First-principles data

At the MGGAC level, α-quartz GeO2 in P3121 (-2% uniaxial strain along [0001]) shows a CBM effective mass of 0.42 m0.
At the mBJ level, epsilon-FeSi in P213 (-1.5% biaxial strain in the (110) plane) shows a theoretical direct gap E<sub>g</sub>,dir of 0.376 eV. Experiment gives unstrained FeSi (cubic FeSi (B20), P213) a smallest direct gap of 0.07 eV (single crystal, 7 K, spectroscopic ellipsometry).
According to PBEsol, orthorhombic Ag<sub>5</sub>Al<sub>7</sub> in Amm2, orthorhombic has a volume per atom of 16.3 Å3/atom.
At the PBEsol level, tetragonal ordered AgIn<sub>0.5</sub>Ga<sub>0.5</sub>Se<sub>2</sub> in I-4, tetragonal shows a volume per atom of 26.8 Å3/atom.
At the rev-vdW-DF2 level, CuAgGe4N6 in Amm2 shows a volume per atom of 12.6 Å3/atom.
According to PBE0, monoclinic C<sub>20</sub>H<sub>18</sub> in C2, monoclinic (under 3 GPa) has a theoretical direct gap E<sub>g</sub>,dir of 4.717 eV.
At the r2SCAN level, MgAsP in Pna21 shows a theoretical band gap of 1.49 eV.
At the B3PW91 level, orthorhombic MgNb<sub>2</sub>S<sub>4</sub> in Imm2, orthorhombic (under 4 GPa) shows a theoretical direct gap E<sub>g</sub>,dir of 1.499 eV.